crystal & symmetry & system & theory & remark & result & experiment \\
\hline
Al2Se2ClBr & Pmm2, no. 25 & - & r²SCAN & - & electron effective mass 0.99 m0 & - \\
macedonite (TiPbO3) & - & (001) plane strained biaxially by +1.5% & revTPSS & doubtful: the result may have an error that comes from the set-up or the analysis & electron effective mass 0.78 m0 & - \\
MoTaS2Se2 & P3m1, no. 156 & - & PBE+D3(BJ) & - & mass density 7.155 g/cm3; average nearest-neighbor distance 2.476 Å; unit-cell edge length a 3.290 Å; c-axis lattice parameter 12.35 Å; mean bond length between the Ta site and its 6 nearest neighbours 2.515 Å & - \\
Mg5SeTe4 & R3m, no. 160 & - & MACE-MPA-0 (machine-learned potential) & - & bulk modulus 39 GPa & - \\
SnTiBa2O6 & P4/mmm, no. 123 & [001] axis strained by +2.4%, remaining dimensions unchanged & LDA+U & - & electron effective mass 0.31 m0 & - \\
TiZrPb2O6 & P4mm, no. 99 & - & r²SCAN & - & electron effective mass 0.96 m0 & - \\
VFeLa2S6 & Fm-3m, no. 225 & - & PBEsol & - & mass density 5.121 g/cm3; average nearest-neighbor distance 2.441 Å; unit-cell edge length a 9.079 Å; mean bond length between the V site and its 6 nearest neighbours 2.299 Å & - \\
AlNi2Ti2P & R3m, no. 160 & - & PET-OMat-S (machine-learned potential) & - & elastic constant C44 78.58 GPa & - \\
CrNb3Ti2N6 & P3m1, no. 156 & - & PBE & - & magnetic moment per atom 0.18 Bohr magnetons per atom & - \\
AlB4N5 & R3m & - & PBE & doubtful: it includes the strain energy of another functional's geometry & formation energy per atom -1.03 eV/atom & - \\
Zn3Mg5S7Se & P3m1, no. 156 & - & PET-OMat-S (machine-learned potential) & - & volume per atom 22.4 Å³ per atom & - \\
NbTiSi4 & F222 & - & PET-OMat-S (machine-learned potential) & without LO-TO splitting & highest optical phonon frequency at Γ 415 1/cm & - \\
TaSe2 & - & atomically thin sheet, +3% uniaxial strain along the shortest lattice vector & WC & - & average DOS within approximately ±0.2 eV of the Fermi level 0.779 states/eV per atom & - \\
thortveitite (Sc2Si2O7) & - & - & MACE-MPA-0 (machine-learned potential) & - & volume per atom 11.9 Å³ per atom & volume 11.47 Å³/atom (diffraction) \\
GaAlYLaO6 & R3, no. 146 & - & GW (G0W0@PBE) & - & theoretical direct gap E_g,dir 6.402 eV & - \\
GaIn2P3 & P3m1, no. 156 & (0001) plane strained biaxially by +1% & GFN1-xTB (tight binding) & - & volume per atom 25.2 Å³ per atom & - \\